First-principles data

Formula	Space group	System	Functional	Formation energy [eV per atom]	expt.
chalcopyrite ZnGeP2	I-42d	-	r²SCAN	-0.29	formation enthalpy -96.7 kJ/mol
Td-TaIrTe4	-	-	r²SCAN+rVV10	-0.42	-
cubic Hf3Al2N	No. 213	-	r²SCAN	-0.91	-
orthorhombic Cu2GeTe3	No. 44	-	r²SCAN	-0.12	Cu2GeTe3 (phase not stated): formation enthalpy -92 kJ/mol (298 K, EMF)
Bi5Ga2O12	C2/m	-	r²SCAN	-1.36	-
rhombohedral CaHf(BO3)2	No. 148	-	LDA	-3.27	-
cubic In3GaO6	No. 206	ISPIN = 1	r²SCAN	-1.87	-
orthorhombic SrNiGe	No. 62	-	r²SCAN	-0.56	-
PbZrO4	P2/c	-	PBEsol	-2.15	-
tetragonal CaNi4B4	No. 86	-	r²SCAN	-0.35	-
tetragonal Ag16Cu8AsP7S32	No. 82	-	r²SCANh	-0.32	-
orthorhombic Si2Se	No. 63	-	r²SCAN	-0.20	-
orthorhombic Li4Pr3Ge4	No. 71	-	r²SCAN	-0.75	-
cubic Zr6Ni23	No. 225	-	r²SCAN+rVV10	-0.34	-
rhombohedral Ti15WS32	No. 166	-	r²SCANh	-1.46	-
triclinic BaGa2GeS6	No. 1	-	r²SCAN	-1.11	-
Cs16TeF15	Fm-3m	-	r²SCAN	-2.60	-
spinel Ni2CoO4	No. 227	-	r²SCAN	-1.23	-
cubic MnPtZn2	No. 225	-	r²SCAN	-0.46	-
orthorhombic La2AlTe	No. 63	-	r²SCAN+rVV10	-1.12	-
triclinic Sr7CuZr8(BO3)16	No. 1	-	PBEsol	-2.89	-
Dy2FeAsO7	Imma	-	r²SCAN+U	-2.75	-
monoclinic La2C2Te	No. 15	-	r²SCAN	-0.99	-
tetragonal Hf2CdBi2	No. 139	-	r²SCAN	-0.06	-
Rb3Nb(O2)4	I-42m	-	HSEsol	-1.45	-
hexagonal Hf3Ta2Ge3C	No. 193	-	r²SCAN	-0.80	-
orthorhombic LiSr2InGe2	No. 62	-	r²SCAN+rVV10	-0.66	-
M'-type GdTaO4	-	-	r²SCAN	-3.52	-
cubic MnPt3B	No. 221	-	r²SCAN	-0.30	-
β-Mg2Si	-	-	r²SCAN+rVV10	-0.20	formation enthalpy -67 kJ/mol
NaNbO3	R3c	-	r²SCAN+rVV10	-2.80	NaNbO3 (orthorhombic perovskite, Pbcm): formation enthalpy -1299 kJ/mol (powder, 298 K, oxide melt solution calorimetry with thermochemical cycle)
tetragonal Ba2AgTe4	No. 115	-	r²SCAN	-1.23	-